- GaAlN<sub>2</sub> in #8: PET-OMat-S+D3(BJ) (machine-learned potential) volume 10.9 Å³ per atom
- Cd<sub>2</sub>STe in #160: DFT (LDA) volume 28.8 Å³ per atom
- MgZnO<sub>2</sub> in #156: DFT-PBE volume 12.3 Å³ per atom
- Nb3ZrCN3 in Pm: DFT-PBEsol volume 10.9 Å³ per atom
- wurtzite GaN, -1.5% biaxial strain in the (0001) plane: DFT-PBE volume 11.6 Å³ per atom; vs lab value: unstrained GaN (P63mc): volume 11.52 Å³/atom (diffraction)
- Ga<sub>3</sub>As<sub>2</sub>Bi in #119: DFT (LDA) volume 25.2 Å³ per atom
- tetragonal SiS2 in I-42d: DFT-r2SCAN volume 22.3 Å³ per atom; vs lab value: volume 21.34 Å³/atom (diffraction)
- BaMnSb<sub>2</sub> in #139, -0.75% uniaxial strain along [110]: DFT-r2SCAN volume 30.9 Å³ per atom; vs lab value: unstrained BaMnSb2 (I4/mmm): volume 31.22 Å³/atom (diffraction)